Calculated properties

Formula & Symmetry & System & Theory & Remark & Result & expt. \\
\hline
zinc-blende BP & F-43m & - & WC & - & hole mass (harmonic mean over directions) 0.279 m_e & - \\
Zn2HfGeO6 & R3 & - & HSE06 & - & theoretical smallest direct gap 4.988 eV & - \\
In2GaN3 & P-3m1 & +2.25% biaxial strain in the (10-10) plane & GW (G₀W₀@PBEsol) & - & theoretical smallest direct gap 1.111 eV & - \\
GeSiO3 & Amm2 & - & MACE-MPA-0 (machine-learned potential) & - & volume 12.6 Å³ per atom & - \\
GaAlAsSb & R3m & +2% biaxial strain in the (0001) plane, other dimensions held & PBE & - & mean distance to the nearest neighbour 2.572 Å; shortest distance from Ga to its first shell of neighbours 2.616 Å; longest distance from Ga to its first shell of neighbours 2.708 Å & - \\
Ir & - & - & r2SCAN & - & elastic constant C44 276.8 GPa; Poisson's ratio (Hill average) 0.241; longitudinal speed of sound in a polycrystal 5.586 km/s; transverse speed of sound in a polycrystal 3.264 km/s; elastic Debye temperature 444.1 K & C44 = 263 GPa (fcc), Poisson's ratio = 0.26 (fcc, 298 K, annealed), longitudinal speed of sound = 5.444 km/s (298 K, quasi-isotropic), transverse speed of sound = 3050 m/s (fcc), Debye temperature = 430 K (fcc) \\
Co6PtNi & P-6m2 & - & LDA & - & net magnetic moment 1.33 μB per atom & - \\
δ′-NbN & P6_3/mmc & - & PW91 & - & volume 10.7 Å³ per atom & volume = 10.55 Å³/atom (diffraction) \\
Sc3Ti2N3O4 & Immm & - & SevenNet-l3i5 (machine-learned potential) & - & lowest optical phonon at the zone centre (negative if imaginary) -303.0 cm⁻¹ & - \\
SnZnS2 (tin zinc sulfide) & - & two-dimensional (2D) nanosheet & r2SCAN & - & mean electron effective mass 0.55 electron masses & - \\
GaAl2B3As6 & P3m1 & - & PBEsol & - & shear modulus (Hill average) 56.94 GPa; Young's modulus (Hill average) 141.3 GPa; elastic constant C11 163.4 GPa; elastic constant C12 47.85 GPa; elastic constant C13 39.88 GPa; elastic constant C33 243.9 GPa & - \\
Mg3As2O8 & P21/c & on the lattice of Mg3P2O8 & PBE0 & - & theoretical band gap 6.50 eV & - \\
Pd3Bi2Se2 (palladium bismuth selenide) & C2/m & +3% equibiaxial strain in (010) & PBEsol & - & density of states within about 0.4 eV of the Fermi level 0.329 states/eV per atom; energy relative to the unstrained cell 10.48 meV/atom; mean in-plane stress, positive in tension 2.622 GPa & - \\
BaSiN2 & Cmce & uniaxial [010] strain of +2% & PBE & - & lattice constant a 5.643 Å; lattice constant b 11.82 Å; lattice constant c 7.612 Å; density 5.060 g/cm³; mean distance to the nearest neighbour 2.016 Å; shortest distance from N to its first shell of neighbours 1.733 Å & BaSiN2 (Cmce): a = 5.605, b = 11.361, c = 7.585 Å (150 K, diffraction, on the paper's own axes) \\
rock-salt ZrN & Fm-3m & - & PBE & - & density 7.255 g/cm³; lattice constant a 4.584 Å & density = 7.09 g/cm³ (cubic, 298 K), a = 4.567 Å (NaCl type) \\
GePbCSn & R3m & - & r2SCAN & doubtful: it includes the strain energy of another functional's geometry & formation energy 0.82 eV per atom & - \\